Formula & Space group & Case & Theory & Remark & Result & experiment \\
\hline
Ti$_4$WSi$_5$As$_5$ & No. 85 & - & r2SCAN & - & magnetic moment 0.00 Bohr magnetons per atom & - \\
CsAuSn$_{15}$Te$_{15}$ & No. 1 & - & r2SCAN & - & mass density 6.26 g cm⁻³; signed distance to the hull of all other phases (positive above) 44 meV atom⁻¹; E$_{coh}$ 2.99 eV per atom & - \\
NbW$_3$Mo$_2$ & No. 74 & - & r2SCAN & - & G-modulus 129 GPa; Young's modulus 336 GPa & - \\
KNaLa2Ag(BO3)3 & Ima2 & - & r2SCAN & - & magnetic moment 0.00 Bohr magnetons per atom & - \\
Sc$_8$C$_5$F$_3$ & No. 115 & - & r2SCAN & - & mass density 3.88 g cm⁻³; signed distance to the hull of all other phases (positive above) 64 meV atom⁻¹; E$_{coh}$ 6.13 eV per atom; total DOS at the Fermi energy 0.20 per eV per atom & - \\
TaP(001) slab & No. 109 & - & RPBE & - & ΔE$_{ads}$ of undissociated N$_2$ at the RPBE level -1.53 eV & - \\
KHgPdAlS$_4$ & No. 82 & - & HSE06 & - & mean atomic volume 22.4 Å³ per atom & - \\
double perovskite Ba$_2$CaTeO$_6$(210) slab & - & - & r2SCAN & - & surface formation energy 1.27 J/m² & - \\
AlTiNbO6 & I4 & - & HSE06 & - & computed electronic band gap 4.46 eV & - \\
Sb$_3$Te$_2$S$_2$(20$\bar{1}$) slab & No. 12 & - & r²SCAN+rVV10 & - & surface formation energy 0.26 J/m² & - \\
Pr$_2$Ru$_3$Ge$_5$ & No. 128 & - & PBEsol & 4f moments left out & magnetic moment 0.00 Bohr magnetons per atom & - \\
SrMg$_2$Si$_2$ & No. 139 & - & r2SCAN & - & formation enthalpy -0.38 eV per atom & - \\
LiAsTeO$_6$ & No. 163 & - & r²SCAN+rVV10 & - & bulk modulus B 90 GPa & - \\
Th3P4-type Th$_3$As$_4$ & - & - & r²SCAN+rVV10 & - & mean atomic volume 24.9 Å³ per atom & - \\
AlGeS$_3$ & No. 148 & - & r²SCAN+rVV10 & - & mass density 3.28 g cm⁻³; signed distance to the hull of all other phases (positive above) 44 meV atom⁻¹; E$_{coh}$ 4.17 eV per atom & - \\
Na2GeHTe3O12F & Cm & - & r2SCAN & - & formation enthalpy -1.43 eV per atom & - \\
CuBe$_2$P$_2$N$_5$ & No. 36 & - & r²SCAN+rVV10 & - & mean atomic volume 8.5 Å³ per atom & - \\
rhombohedral Pb$_2$ScNbO$_6$ & No. 146 & - & HSE06 & - & computed electronic band gap 4.04 eV & Pb2ScNbO6 (alloy, Pm-3m): band gap = 3.2 eV (optical absorption edge) \\
TlAcTe$_2$ & No. 166 & - & HSE06 & - & computed electronic band gap 1.71 eV & - \\
MnCo$_2$B & No. 62 & - & r2SCAN & - & formation enthalpy -0.27 eV per atom & - \\
Sc$_2$HfN$_3$ & No. 164 & - & r2SCAN & - & bulk modulus B 232 GPa & - \\
SrCe2O4 & R-3m & start: HSE06 & G0W0 from HSE06 & - & bandgap from single-shot GW on top of HSE06 2.31 eV; smallest same-spin direct gap from G0W0 on top of HSE06 2.35 eV; CBM exchange splitting (G0W0, HSE06 starting point) 0.00 eV; VBM exchange splitting ΔE$_{ex}$ (G₀W₀/HSE06) 0.00 eV & - \\
LiAlC & P63mc & no spin & r2SCAN & - & mass density 2.60 g cm⁻³; E$_{coh}$ 4.33 eV per atom & - \\
Mo$_3$HSF$_{23}$ & No. 105 & - & optB86b-vdW & - & magnetic moment 0.00 Bohr magnetons per atom & - \\
MnTi2N3 & Cm & neutral N vacancy & r2SCAN & - & vacancy-induced Δμ$_{tot}$ 1.17 μ_B & - \\
RbTaO$_3$ & No. 160 & - & r2SCAN & - & magnetic moment 0.00 Bohr magnetons per atom & - \\
RuSi & No. 129 & - & r²SCAN+rVV10 & - & G-modulus 97 GPa; Young's modulus 254 GPa & - \\
Zr4W3Mo3Re2 & C2/m & (001) surface & r2SCAN & - & surface formation energy 3.09 J/m² & - \\
Te$_{17}$Se$_{12}$ & No. 1 & - & HSE06 & - & computed minimum direct energy gap 1.03 eV & - \\
TlSc3S5 & C2/m & - & r²SCAN+rVV10 & - & G-modulus 29 GPa; Young's modulus 73 GPa & - \\
pyrochlore La$_2$Zr$_2$O$_7$ & - & neutral vacant O site & r2SCAN & - & vacancy-induced Δμ$_{tot}$ 0.00 μ_B & - \\
V$_3$Si & No. 86 & - & PBEsol & - & mass density 5.73 g cm⁻³; signed distance to the hull of all other phases (positive above) 137 meV atom⁻¹; total DOS at the Fermi energy 0.87 per eV per atom & V3Si (Pm-3n): density = 5.74 g/cm³ (specific gravity) \\